Calculated properties

With hybrid DFT (HSE06), we obtain for Ce₄Mn₄SiGe₃ in I4mm, tetragonal (pressure: 10 GPa) an atomic volume of 17 Å3/atom.
Calculations on AsF₄ in P1, triclinic (pressure: 1.5 GPa) with vdW-DF-C09 yield an atomic volume of 12 Å3/atom.
Calculations on the Al-Nb-W compound AlNb₂W₃ in P4/mmm, tetragonal with DFT (PBEsol) yield an atomic volume of 16 Å3/atom.
Calculations on Ag4Ti2S2Te3Se in P1 with PET-OMat-S (machine-learned potential) yield an atomic volume of 28 Å3/atom.
With hybrid DFT (HSE06), we obtain for double perovskite Ba₂CdWO₆ an atomic volume of 15 Å3/atom.
With HSE06+D3(BJ), we obtain for GdFClI in R3m an atomic volume of 24 Å3/atom.
Calculations on the Ba-Pd-Zn compound BaPdZn₂ in R-3m, rhombohedral (+2.4% equibiaxial strain in (0001)) with PET-OMAD-S (machine-learned potential) yield an atomic volume of 24 Å3/atom.
With PET-MAD-S 1.6 (machine-learned potential), we obtain for ScNi4Au in F-43m (+1.2% uniaxial strain along [111]) an atomic volume of 13 Å3/atom.
With SevenNet-l3i5 (machine-learned potential), we obtain for In₂Al₃As₃P₂ in R3m, rhombohedral (+1% equibiaxial strain in (0001)) an atomic volume of 25 Å3/atom.
With SevenNet-0 (machine-learned potential), we obtain for CoIr₃Sb₄S₄ in R3, rhombohedral an atomic volume of 18 Å3/atom.
With HISS, we obtain for Sr₄PN₃ in Cm, monoclinic (remark: doubtful: it relaxed to a cell whose proportions differ from the given one's by over 8%) an atomic volume of 24 Å3/atom.
Calculations on the La-Cu-Ga compound LaCu₂Ga₃ in P6/mmm, hexagonal with hybrid DFT (HSE06) yield an atomic volume of 18 Å3/atom.
Calculations on CsMg₃ZnPAs₂ in Pmm2, orthorhombic with PET-OMat-S+D3(BJ) (machine-learned potential) yield an atomic volume of 24 Å3/atom.
Calculations on the Pd-Ga compound Pd₂Ga₃ in P-3m1, trigonal with DFT (PBEsol) yield an atomic volume of 16 Å3/atom.
With MS2, we obtain for the Ru-Ni compound Ru₂Ni in P-3m1, trigonal (+2.4% equibiaxial strain in (0001)) an atomic volume of 13 Å3/atom.
With r²SCAN+SOC, we obtain for the Mg-Ag-Al compound MgAg₂Al₂ in C2/m, monoclinic (+3.6% equibiaxial strain in (001)) an atomic volume of 18 Å3/atom.
Calculations on the Fe-In compound Fe₃In in Pm-3m, cubic with HISS yield an atomic volume of 15 Å3/atom.
With DFT (r2SCAN), we obtain for the lithium copper oxide Li₅CuO₄ in C2/m, monoclinic an atomic volume of 9 Å3/atom.
With revTPSS, we obtain for the Ir-Zn compound IrZn₂ in Fm-3m, cubic an atomic volume of 16 Å3/atom.
Calculations on Sc₄Se₃O₄ in Amm2, orthorhombic with r²SCAN+D3(BJ)-ATM yield an atomic volume of 15 Å3/atom.
Calculations on the copper tin gallium oxide CuSn₂GaO₄ in C2/m, monoclinic (uniaxial strain ∥ [001]: +1%) with optB88-vdW yield an atomic volume of 15 Å3/atom.
With optB88-vdW, we obtain for the Zr-Pd-Hg compound Zr₄PdHg in P4/mmm, tetragonal an atomic volume of 21 Å3/atom.
With DFT (r2SCAN), we obtain for InGaScAsS₃ in Cm, monoclinic an atomic volume of 26 Å3/atom.
With SCAN, we obtain for pyrite-type GeN₂ in Pa-3, cubic an atomic volume of 9 Å3/atom.
Calculations on the strontium ruthenium oxide SrRu₂O₆ in P-31m, trigonal (-0.8% equibiaxial strain in (10-10)) with GAM yield an atomic volume of 14 Å3/atom.
With optB88-vdW, we obtain for the copper hafnium bromide Cu₂HfBr₆ in R-3, rhombohedral an atomic volume of 27 Å3/atom.
Calculations on La₂Al₂Se₃S in Pm, monoclinic with DFT (r2SCAN) yield an atomic volume of 24 Å3/atom.
Calculations on Sn2ZrSe6 in R-3 (-3.6% biaxial strain in the (0001) plane) with optB88-vdW yield an atomic volume of 27 Å3/atom.
With hybrid DFT (HSE06), we obtain for the Nb-In compound Nb₂In in I4/mmm, tetragonal an atomic volume of 19 Å3/atom.
With DFT (LDA), we obtain for Al₅NP₃As in R3m, rhombohedral an atomic volume of 18 Å3/atom.
Calculations on Au₂ZnSnSeTe₃ in Cm, monoclinic with DFT (PBEsol) yield an atomic volume of 30 Å3/atom.
With DFT (r2SCAN), we obtain for the lanthanum copper oxide LaCuO₂ in P6₃/mmc, hexagonal an atomic volume of 18 Å3/atom. Measurements on LaCuO2 (R-3m) find a volume of 18.10 Å³/atom (diffraction).